HSE06@PBE run on ordered Hf0.5Zr0.5O2 [Pc, no. 7], neutral O self-interstitial (O_i), 24-atom cell finished: calculated maximum gap around the Fermi energy = 5.556 eV, calculated energy gap between occupied and unoccupied states = 5.556 eV
HSE06@PBE run on Cd6SSe5 [P3m1, no. 156], neutral S-on-Se antisite (SSe) (site 3 of 5), 36-atom cell finished: calculated maximum gap around the Fermi energy = 1.468 eV, calculated energy gap between occupied and unoccupied states = 1.468 eV
GGA-PBEsol run on RbNiCl3 [P63/mmc], neutral Rb vacancy, 30-atom cell finished: calculated maximum gap around the Fermi energy = 0.676 eV, calculated energy gap between occupied and unoccupied states = 0.000 eV
HSE06@PBE run on ordered Ge0.5Si0.5O2 [Pmmm, no. 47], neutral Ge-on-Si antisite (GeSi) (site 1 of 2), 36-atom cell finished: calculated maximum gap around the Fermi energy = 4.873 eV, calculated energy gap between occupied and unoccupied states = 4.873 eV
HSEsol run on TlBS3 [P21/c, no. 14], Si incorporated on the Tl sublattice (SiTl), 12.5% Si finished: calculated maximum gap around the Fermi energy = 1.134 eV, calculated energy gap between occupied and unoccupied states = 0.988 eV, net spin magnetisation per cell = 1 Bohr magnetons, highest spin moment of any atom = 0.191 Bohr magnetons
GFN1-xTB (tight binding) run on willemite-II Si3N4 [I-43d, no. 220], O incorporated on the N sublattice (ON), 1 in 16 finished: calculated maximum gap around the Fermi energy = 3.896 eV, calculated energy gap between occupied and unoccupied states = 0.000 eV [measured: undoped Si3N4 (c (cubic), Fd-3m): band gap = 4.8 eV]
HSE06@PBE run on alpha-AlF3 [R-3c], neutral H interstitial, 32-atom cell finished: calculated maximum gap around the Fermi energy = 5.515 eV, calculated energy gap between occupied and unoccupied states = 5.515 eV, net spin magnetisation per cell = 1 Bohr magnetons, highest spin moment of any atom = 0.274 Bohr magnetons [measured: undoped AlF3 (R-3c): band gap = 11.0 eV (approximate value)]
GGA-PBEsol run on ordered GaP0.5As0.5 [P2, no. 3] finished: calculated maximum gap around the Fermi energy = 1.075 eV, calculated energy gap between occupied and unoccupied states = 1.075 eV [measured: GaP0.5As0.5 (alloy, F-43m): band gap = 2.0 eV (300 K)]